Crystal & Symmetry & Method & V/N [A^3/atom] & lab value \\
\hline
Fe5Co6Al & Immm & r2SCAN meta-GGA & 11.4 & - \\
TlCrAsO6 & C2 & r²SCAN+U & 11.1 & - \\
Rh2O3(II)-type Fe2O3 & - & r²SCAN+U & 9.9 & Fe2O3 (R-3c): volume = 10.06 Å³/atom (diffraction) \\
TiTaRu2 & Fm-3m & r2SCAN meta-GGA & 15.1 & - \\
CsMgI3 & P63/mmc & r²SCAN+rVV10 & 40.2 & - \\
CuCrSbO6 & P42nm & r²SCANh & 10.1 & - \\
Na3Sr3GaP4 & P63mc & r²SCAN+rVV10 & 25.2 & volume = 25.49 Å³/atom (diffraction) \\
Sr2ZnGe2O7 melilite & - & HSE06 hybrid DFT & 14.9 & volume = 14.84 Å³/atom (diffraction) \\
Tb2CoGa8 & P4/mmm & r2SCAN meta-GGA & 17.7 & - \\
RaY2F8 & C2/m & r2SCAN meta-GGA & 14.5 & - \\
Co3Ni5 & P2/m & r2SCAN meta-GGA & 10.6 & - \\
rock salt LaSe & Fm-3m & r²SCAN+rVV10 & 28.1 & volume = 27.65 Å³/atom (diffraction) \\